First-principles data

r2SCAN+rVV10 predicts that Sn₆Cu₃Co (001) in P2₁/c (4.6 Å film) has a work function φ of 4.4 eV.
EV93 gives a neutral missing ruthenium atom in Ga₄Pt₃RuY₂ in P4̄m2 (40-atom cell) a density of states within about 0.4 eV of the Fermi energy of 0.505 states/eV per atom.
DFT (r2SCAN) gives Zn substituting for Ga in Cu2MnGaSe4 in I-42m (1 in 4) (remark: doubtful: it includes the strain energy of another functional's geometry) a ΔE_sub of 0.5 eV.
hybrid DFT (HSE06) predicts that selenium at the phosphorus position (site 2 of 3) in In₇P₃As₃Sb in Imm2 (1 in 6) has a calculated E_gap (HOMO-LUMO) of 0.000 eV.
DFT (r2SCAN) gives C14 Mn₂Hf a cell parameter a of 4.889 Å and a lattice constant c of 8.251 Å. In the lab, it shows a = 4.995, c = 8.213 Å (diffraction).
HSE12 gives barium at the strontium position in Sr₄As₂Te in Fd3̄m (12.5% Ba) a calculated largest energy gap near the Fermi level of 2.064 eV and a calculated E_gap (HOMO-LUMO) of 2.064 eV.
DFT (r2SCAN) gives NiPt₄Co₂Fe₃ in Pmm2 an atomic volume of 13 Å³ per atom.
CAM-B3LYP gives Tl₃BS₃ in P2₁/m a calculated largest energy gap near the Fermi level of 3.894 eV and a calculated E_gap (HOMO-LUMO) of 3.894 eV.